In the lab, AlRu2Nb (Fm-3m) at ambient pressure shows a = 6.135 Å (diffraction). PBEsol gives Heusler AlRu$_2$Nb (at a pressure of 3 GPa) a lattice constant a of 6.100 Å, a D$_{calc}$ of 9.425 g/cc, a mean nearest-neighbour (NN) spacing of 2.641 Å, a shortest Nb–neighbor distance in the first coordination shell of 2.641 Å, a largest Nb–ligand distance in the first coordination shell of 2.641 Å and a volumetric change of -1.156 %. PBEsol predicts that Al$_2$GaInN$_4$ in No. 111 has a lattice constant a of 4.562 Å, a unit-cell edge length c of 4.546 Å, a D$_{calc}$ of 5.170 g/cc and a mean nearest-neighbour (NN) spacing of 1.945 Å.